| Crystal | Space group | Theory | Result | measured |
|---|---|---|---|---|
| rock-salt yttrium monosulfide | Fm3̄m | r²SCAN+rVV10 | atomic volume 21 Å3/atom | volume 20.65 Å³/atom (diffraction) |
| HgZn₆O₇ | P2₁ | r²SCAN+rVV10 | elastic shear modulus 35 GPa; tensile modulus 96 GPa | - |